First-principles data

According to revPBE, C15 Zn₂Zr has a net moment of 0.31 μB/atom. In experiments on it, the saturation moment per atom is 0.04 μB (0 K, sample A). At the optB88-vdW level, Fe2(SeO3)3 (space group P63/m) (remark: in its own antiferromagnetic order) shows a net moment of 0.00 μB/atom. According to r2SCAN+D3, Cu₃Ba₂O₄Cl₂ (space group I4/mmm, No. 139) has a net moment of 0.09 μB/atom. At the r2SCAN+D4 level, V₄GaS₈ (space group F4̄3m, No. 216) shows a net moment of 0.38 μB/atom. As measured, V4GaS8 (F-43m) has a saturation moment per atom of 0.062 μB. At the r2SCAN+D3 level, α-lithium ferrophosphate (remark: D3 may have made this false; in its own antiferromagnetic order) shows a net moment of 0.00 μB/atom. When it is measured, the saturation moment per atom is 0.6286 μB (orthorhombic olivine, single crystal, in a saturating field, 5 K, pulsed-field magnetization). At the DFT (PBEsol) level, L12 Pt₃Sc (space group Pm3̄m, No. 221) shows a net moment of 0.00 μB/atom. At the vdW-DF2 level, CrF₂ (chromium difluoride) (space group P2₁/c, No. 14) (remark: in its own antiferromagnetic order) shows a net moment of 0.00 μB/atom. At the SCAN level, filled skutterudite Os₄LaSb₁₂ shows a net moment of 0.00 μB/atom. According to BLYP, CeIr2 (space group Fd-3m) has a net moment of 0.15 μB/atom. At the RPBE level, rutile cobalt difluoride (remark: in its own antiferromagnetic order) shows a net moment of 0.00 μB/atom. According to MS2, monoclinic tungsten(IV) oxide (space group P2₁/c, No. 14) has a net moment of 0.00 μB/atom. At the DFT (PBEsol) level, FeB-type LaSi (space group Pnma) shows a net moment of 0.00 μB/atom. At the BLYP level, K6Yb3P5S20 (space group C2/c) shows a net moment of 0.09 μB/atom. At the SCAN level, CeTl₂P₂S₇ (space group P2₁/c, No. 14) shows a net moment of 0.08 μB/atom. According to PBE+D3, Co₃YB₂ (space group P6/mmm, No. 191) has a net moment of 0.00 μB/atom. According to HSEsol, MoF5 (space group C2/m) (remark: it relaxed far from the starting structure) has a net moment of 0.00 μB/atom. According to PBE0, D022 Ni₃V has a net moment of 0.00 μB/atom. According to revPBE, A15 niobium stannide has a net moment of 0.00 μB/atom. At the PBE0 level, pyrite-type rhodium diselenide shows a net moment of 0.26 μB/atom. According to DFT-LDA, dioptase (CuSiO₃·H₂O) (remark: in its own antiferromagnetic order) has a net moment of 0.00 μB/atom. At the r2SCAN+D4 level, green phase CuSm₂BaO₅ (remark: in its own antiferromagnetic order; 4f moments left out) shows a net moment of 0.00 μB/atom. At the r2SCANh level, Ba₃NiTa₂O₉ (barium nickel tantalate) (space group P3̄m1, No. 164) (remark: in its own antiferromagnetic order) shows a net moment of 0.00 μB/atom. At the vdW-DF-cx level, roaldite (tetrairon mononitride) shows a net moment of 1.90 μB/atom. Experiment gives Fe4N (Pm-3m) a saturation moment per atom of 1.76 μB (γ', low temperature). According to DFT-LDA, Fe₂Ca₃Si₃O₁₂ garnet (remark: in its own antiferromagnetic order) has a net moment of 0.00 μB/atom.